Computed values

formula  space group  system  observed  theory  remark  result
monoclinic bismuth magnesium titanate  P2_1/c, monoclinic  -  -  r2SCAN  -  calculated energy gap 2.55 eV
rhombohedral SrPd2Ga  R-3m, rhombohedral  -  -  r2SCAN  -  formation energy from the elements -0.73 eV per atom
orthorhombic Ga2GeTe  Pmc2_1, orthorhombic  -  -  r2SCAN+rVV10  -  formation energy from the elements -0.21 eV per atom
monoclinic MgBe4S5  C2, monoclinic  -  -  r2SCAN  -  electronic dielectric constant 4.71; lowest optical phonon frequency at Γ 119 1/cm; highest Γ-point phonon frequency including LO–TO splitting 644 1/cm; average frequency of the IR-active modes 419 1/cm
orthorhombic BaYCuSe3  Cmcm, orthorhombic  -  -  r2SCAN+rVV10  -  formation energy from the elements -1.86 eV per atom
monoclinic rubidium hydrosulfide  P2_1/m, monoclinic  -  -  r2SCAN+rVV10  -  mean atomic volume 25.6 A^3/atom
BeGeN2  Pna21  -  BeGeN2 (Pmc21): band gap 4.9 eV (powder, diffuse reflectance)  HSE06  -  calculated energy gap 5.03 eV
hexagonal Na3Sr3GaAs4  P6_3mc, hexagonal  -  -  r2SCAN  -  volumetric mass density 3.86 g/cc; energy relative to the most stable decomposition products -22 meV atom⁻¹; E_coh 3.09 eV per atom
hexagonal HgTaS2  P6_3/mmc, hexagonal  -  -  r2SCAN+rVV10  -  calculated energy gap 0.00 eV
ZnGaBS4  I-4  temperature: 300, doping: 19  -  a constant relaxation time in r2SCAN  -  thermopower at n = 10¹⁹ cm⁻³ and T = 300 K within the constant scattering time approximation -213 μV K⁻¹; thermopower at 300 K for 10¹⁹ cm⁻³ hole doping within the constant scattering time approximation 402 μV K⁻¹
W2TcAsSe5  Cm  -  -  HSE06  -  calculated energy gap 1.42 eV
orthorhombic LiAu(OH)2  Ibam, orthorhombic  -  -  r2SCAN+D4  without LO-TO splitting  highest-frequency Γ mode without LO–TO splitting 3699 1/cm
cubic LiZrIrPt  F-43m, cubic  -  -  r2SCAN  -  formation energy from the elements -0.80 eV per atom
tetragonal Ba2HfSnO6  I4/mmm, tetragonal  -  -  a calculation of effective masses (r2SCAN on HSE06's structure, without spin-orbit coupling)  -  minimum eigenvalue of the hole effective-mass tensor 1.70 m0; maximum eigenvalue of the hole effective-mass tensor 2.22 m0; splitting between the top two valence bands at the VBM 0.00 eV; minimum energy separation to the next conduction band for states near the CBM 0.71 eV; smallest separation ΔE_min to the next band for near-edge hole states 0.00 eV; magnitude of the exchange splitting of the conduction band edge 0.00 eV
Ba2AlNbO6  Fm-3m  temperature: 600, bands: hse06, carriers: electrons, doping: 21  -  strained cells' levels (r2SCAN, without spin-orbit coupling)  -  electron DP constant 0.7 eV
monoclinic Li3PO2S2  P2_1/c, monoclinic  gap: G0W0  -  the Bethe-Salpeter equation (on r2SCAN's bands)  -  BSE binding energy of the lowest singlet exciton 1.160 eV; energy of the first bright exciton relative to the lowest singlet exciton 40 meV; splitting between the lowest singlet and the first non-dark singlet 25 meV; total oscillator strength of the lowest bright exciton 0.16 per nm³; f_osc (first bright exciton, optimal polarization) 0.5 per nm³; singlet–triplet energy gap ΔEST 533.4 meV
KP8  P-1  -  -  r2SCAN+rVV10  -  magnetic moment per atom 0.00 Bohr magnetons per atom
Ti3BC2  R-3m  -  -  r2SCAN  -  volumetric mass density 4.68 g/cc; energy relative to the most stable decomposition products 52 meV atom⁻¹; E_coh 6.87 eV per atom; Fermi-level density of states 0.36 per eV per atom
tetragonal BaAgCuGeSe4  I-4, tetragonal  -  -  r2SCAN  -  magnetic moment per atom 0.00 Bohr magnetons per atom
monoclinic LiAs3O4Cl2  Pc, monoclinic  -  -  r2SCAN+rVV10  -  formation energy from the elements -1.38 eV per atom
trigonal cesium hexafluorostannate  P-3m1, trigonal  -  -  HSE06  -  calculated smallest valence-to-conduction band separation at the same k-point 8.05 eV
monoclinic PtSeS  C2/m, monoclinic  -  -  r2SCAN+rVV10  -  volumetric mass density 8.36 g/cc; energy relative to the most stable decomposition products 8 meV atom⁻¹; E_coh 4.40 eV per atom
orthorhombic Cs4AuSb  Cmcm, orthorhombic  -  -  r2SCAN  -  magnetic moment per atom 0.00 Bohr magnetons per atom
cubic Pd3Ga  Pm-3m, cubic  wavelength: 633, thickness: 10  -  r2SCAN, from the optical spectrum  -  free-carrier plasma energy 5.35 eV